With DFT (PBEsol), we obtain for Ba3ZrTi2O9 (barium zirconium titanium oxide) [Pmm2] (-1.6% axial strain in the [010] direction) a calculated smallest direct gap of 2.557 eV.

With PBE+D3(BJ), we obtain for CdCl2 [R-3m] (+2% biaxial strain in the (0001) plane) a calculated smallest direct gap of 3.429 eV. Experiment gives unstrained CdCl2 (R-3m) a band gap of 6.4 eV (single crystal, near-normal-incidence reflectance).

With DFT (PBEsol), we obtain for ScInSi2O7 [C2] a calculated smallest direct gap of 3.587 eV.

With hybrid DFT (HSE06), we obtain for Pb4SnS2Te3 [C2/m] ((001) biaxial strain, ε = +1%) a calculated smallest direct gap of 0.485 eV.

Calculations on rock-salt RbBr [Fm-3m] with GW (G0W0@PBEsol) yield a calculated smallest direct gap of 6.822 eV. When it is measured, the band gap is 7.7 eV (single crystal).

Calculations on wurtzite GaN [P63mc] with DFT (PBEsol) yield a calculated smallest direct gap of 1.875 eV. In experiments on it, the band gap is 3.5 eV (bulk).

Calculations on a freestanding sheet of SnSSe with RPBE yield a calculated smallest direct gap of 1.419 eV.

With hybrid DFT (HSE06), we obtain for a freestanding sheet of MoS2 (molybdenum sulfide) a calculated smallest direct gap of 2.389 eV.

With DFT (PBEsol), we obtain for ZrSSe [P3m1] a calculated smallest direct gap of 1.173 eV.

With DFT (PBEsol), we obtain for H2CdTiO4 [Pm] a calculated smallest direct gap of 2.602 eV.

With HSE06@PBE, we obtain for Cs2HgBr4 (cesium mercury bromide) [P2_1] a calculated smallest direct gap of 3.546 eV.

With hybrid DFT (HSE06), we obtain for MgSnN2 (magnesium tin nitride) [R3m] (at 10 gigapascals) a calculated smallest direct gap of 0.914 eV. As measured, MgSnN2 (alloy, Fm-3m) at ambient pressure has a band gap of 2.3 eV.

Calculations on ZrPtSi (zirconium platinum silicide) [F-43m] ((001) biaxial strain, ε = -1%) with LDA (VWN) yield a calculated smallest direct gap of 1.787 eV.

Calculations on cubic CaF2 ((001) biaxial strain, ε = +1%) with rSCAN yield a calculated smallest direct gap of 7.800 eV. As measured, unstrained CaF2 (Fm-3m) has a smallest direct gap of 12.1 eV (far-UV reflectance).

Calculations on orthorhombic ZnGeN2 [Pna2_1] (under biaxial strain of +4.5% in the (001) plane, other dimensions fixed) with DFT (r2SCAN) yield a calculated smallest direct gap of 1.643 eV. Measurements on unstrained ZnGeN2 (Pna21) find a band gap of 3.2 eV.

Calculations on zinc-blende GaSb [F-43m] with DFT (r2SCAN) yield a calculated smallest direct gap of 0.381 eV. Experimentally, it has a band gap of 0.81 eV (zincblende, 4 K).

With DFT (r2SCAN), we obtain for Pb3F5I [Cmc2_1] a calculated smallest direct gap of 3.948 eV.

With PBE0, we obtain for perovskite KTaO3 a calculated smallest direct gap of 4.909 eV. As measured, it has a smallest direct gap of 4.15 eV (295 K, spectroscopic ellipsometry).

With rVV10, we obtain for ordered MoS0.75Se0.75Te0.5 [P3m1] a calculated smallest direct gap of 0.648 eV.

With DFT (LDA), we obtain for CdHgSSe [P3m1] (+0.75% uniaxial strain along [11-20]) (remark: doubtful: the gap is so narrow that the bands may be crossed or inverted) a calculated smallest direct gap of 0.024 eV.

With PBE0@PBE, we obtain for ordered Ga0.75Al0.25P [Amm2] ((001) biaxial strain, ε = -2%) a calculated smallest direct gap of 3.075 eV.

With HSE06@PBE, we obtain for CaAl2ZrO6 (calcium aluminum zirconium oxide) [R32] a calculated smallest direct gap of 5.690 eV.

With r2SCAN+D3(BJ), we obtain for ordered InTe0.375Se0.375S0.25 [Pm] a calculated smallest direct gap of 0.711 eV.

With DFT (PBEsol), we obtain for GaAlB3N5 [R3m] a calculated smallest direct gap of 3.318 eV.

Calculations on ordered ZnGa0.5Al1.5O4 [Cm] with vdW-DF-C09 yield a calculated smallest direct gap of 2.248 eV.

Calculations on ordered Ge0.5Sn0.5O2 [P-3m1] (at 2 gigapascals) with HSE06@PBE yield a calculated smallest direct gap of 3.346 eV.

Calculations on cubic BaTiO3 [Pm-3m] (under biaxial strain of +2.4% in the (111) plane, other dimensions fixed) with GW (G0W0@PBEsol) yield a calculated smallest direct gap of 2.955 eV. In experiments on unstrained BaTiO3 (Pm-3m), the band gap is 3.41 eV (thermal gap from high-temperature equilibrium conductivity (above 600 C), conductivity minimum vs PO2).

With PBE+D3, we obtain for Ba2PbSnF8 [P4mm] a calculated smallest direct gap of 3.465 eV.

With DFT (r2SCAN), we obtain for LiMgN [Pnma] (-1.5% biaxial strain in the (100) plane) a calculated smallest direct gap of 2.873 eV. When unstrained LiMgN (alloy, Fm-3m) is measured, the band gap is 3.2 eV (photoacoustic spectroscopy).

With revPBE+D3(BJ), we obtain for SD-Li2PNO2 a calculated smallest direct gap of 6.098 eV.

With LAK, we obtain for YScTaNbO8 [P2] (-3.6% axial strain in the [001] direction) a calculated smallest direct gap of 4.454 eV.

With hybrid DFT (HSE06), we obtain for beta-SbO2 a calculated smallest direct gap of 3.501 eV. As measured, SbO2 (Pna21) has a band gap of 3.26 eV (powder, UV-vis absorption at room temperature).